Calculated properties

formula; space group; system; functional; remark; result; measured
cubic CaF₂; -; biaxial ε∥ = +3%, (001) plane; GGA-PBEsol; -; "lowest optical-branch frequency at the BZ center (negative for an imaginary mode) 221.6 cm^-1; mean κ_lat (T = 300 K) 5.207 W/mK; κL (⊥ c, 300 K) 5.295 W/mK; lattice contribution to the c-axis thermal conductivity at 300 K 5.032 W/mK; average lattice thermal conductivity of the isotopically pure crystal at 300 K 5.220 W/mK"; "unstrained CaF2 (Fm-3m): thermal conductivity = 9.2 W/(m K) (295 K); unstrained CaF2 (cubic, Fm-3m): thermal conductivity = 9.71 W/(m K) (single crystal, 309 K)"
NaHF₂; No. 166; -; DFT-LDA; without LO-TO splitting; highest Γ-point phonon frequency 1822 cm^-1; highest zone-centre phonon = 1500 cm⁻¹ (A2u, HF2 asymmetric stretch, broad band, vibrational and neutron spectroscopy)